We ran PBE+U on BaCd2V2O8 in R-3 and found that its formation energy is -2.33 eV/atom.
We ran LDA on Ga3AlN3Sb in Pmm2 (remark: without LO-TO splitting) and found that its highest zone-center phonon frequency is 719 cm-1.
We ran HSEsol on InGaAlAs3 in P3m1 and found that its calculated band gap is 0.95 eV.
When a sheet of MoS2 is calculated with MS2, the ionization energy is 6.10 eV.
We ran vdW-DF on 1T-SnSe2 in P-3m1 (+2% biaxial strain in the (0001) plane, other dimensions held) and found that its lowest optical phonon at the zone centre (negative if imaginary) is 111.4 cm⁻¹.
When Hf5Nb3C8 in P4mm is calculated with r2SCAN (remark: doubtful: it includes the strain energy of another functional's geometry), the energy relative to the P4/mmm order with 17% unlike pairs is -4.980 meV/atom.
We ran LAK on TiGeO4 in Pnc2 and found that its calculated smallest direct gap is 3.212 eV.
We ran PBE on TaVO5 in P21/m (+2% biaxial strain in the (100) plane) and found that its calculated smallest direct gap is 1.485 eV.
We ran r2SCAN on Ag3FeNi2O6 in C2/m and found that its largest spin moment on one atom is 4.010 μB.
We ran PBE+D3(BJ) on defect chalcopyrite HgGa2Te4 in I-4 and found that its volume is 31.5 Å³/atom.
We ran SevenNet-l3i5 (machine-learned potential) on YVO3 in Imma and found that its volume is 11.9 Å³/atom. Measurements on YVO3 (Pnma) find a volume of 11.14 Å³/atom (diffraction).
When ScAsSe2Te in R3m is calculated with optB88-vdW, the mean electron effective mass is 0.42 m_e.
We ran PET-OMAD-S (machine-learned potential) on ZrCo3B2 in P6/mmm and found that its volume is 10.0 Å³/atom. Experimentally, ZrCo3B2 (P6/mmm) has a volume of 10.39 Å³/atom (diffraction).
When HfNbNi6 in P-6m2 is calculated with MACE-MPA-0 (machine-learned potential), the shear modulus (Hill average) is 88.04 GPa, the Young's modulus (Hill average) is 231.0 GPa, the elastic constant C11 is 337.4 GPa, the elastic constant C12 is 149.7 GPa, the elastic constant C13 is 135.9 GPa and the elastic constant C33 is 327.1 GPa.
We ran PET-OMat-S (machine-learned potential) on LiH2OCl in Cmcm (+1.5% biaxial strain in the (100) plane, other dimensions held) and found that its lowest optical phonon at the zone centre (negative if imaginary) is -31.48 cm⁻¹.
We ran PET-OMat-S (machine-learned potential) on VFeBi in F-43m and found that its bulk modulus is 144 GPa.
When CsPbSnCl5 in Fmmm is calculated with LDA, the hole mass (harmonic mean over directions) is 1.402 m_e, the shear modulus (Hill average) is 13.80 GPa, the Young's modulus (Hill average) is 34.86 GPa, the Poisson's ratio (Hill average) is 0.263 and the longitudinal speed of sound in a polycrystal is 2.989 km/s.
We ran PBE on Cu3Sn in P63/mmc and found that its calculated band gap is 0.00 eV. In experiments on Cu3Sn (Cmcm), the band gap is 0 eV (metallic, no gap).
We ran rev-vdW-DF2 on graphite (C) in P6_3/mmc (-0.5% biaxial strain in the (0001) plane) and found that its lowest optical phonon at the zone centre (negative if imaginary) is 47.01 cm⁻¹.
We ran PBEsol on γ2-CoZn13 and found that its mean distance from the Co site to its 12 nearest neighbours is 2.539 Å.
We ran r2SCAN on RuSi2 in Fm-3m and found that its density of states within about 0.2 eV of the Fermi level is 0.691 states/eV per atom and its mean Fermi velocity is 6.017 10⁵ m/s.
We ran rigid-ion Morse (force field) on MgZn2O3 in P6_3mc (+1% biaxial strain in the (10-10) plane) and found that its energy relative to the unstrained cell is 1.030 meV/atom and its mean in-plane stress, positive in tension is 1.429 GPa.
When NiCu5Al2 in R-3m (-3% biaxial strain in the (11-20) plane) is calculated with PBEsol (remark: doubtful), the energy relative to the unstrained cell is 23.47 meV/atom.
When TiOS in F-43m is calculated with PBE, the volume is 14.0 Å³/atom.
When Mg2CdO3 in C2/m (+1.5% biaxial strain in the (100) plane) is calculated with PBEsol, the volume is 10.9 Å³/atom.
We ran PBE on Pb2ScTaS6 in C2/m and found that its shortest distance from S to its first shell of neighbours is 2.428 Å and its longest distance from S to its first shell of neighbours is 2.576 Å.
We ran PET-OMAD-S (machine-learned potential) on Zr2CN in R-3m and found that its volume is 12.2 Å³/atom.
When Fe3Co3Ni4 in P4mm (-2% uniaxial strain along [001]) is calculated with MEAM (force field), the energy relative to the unstrained cell is 3.051 meV/atom and the uniaxial stress, positive in tension is -4.226 GPa.
When Ga2TeSe in P-3m1 is calculated with MACE-MPA-0+D3(BJ) (machine-learned potential), the elastic constant C44 is 13.92 GPa.
We ran PW91 on MgCdCuO3 in P3m1 (remark: doubtful: it includes the strain energy of another functional's geometry) and found that its formation energy is -1.33 eV/atom.
We ran LDA (VWN) on Cs3Bi in Fm-3m (on the lattice of Rb3Bi) and found that its calculated band gap is 0.57 eV. As measured, unstrained Cs3Bi (β, Fm-3m) has a band gap of 0.55 eV.
We ran PBE on Ru4Sn3Si in R3 and found that its formation energy is -0.11 eV/atom.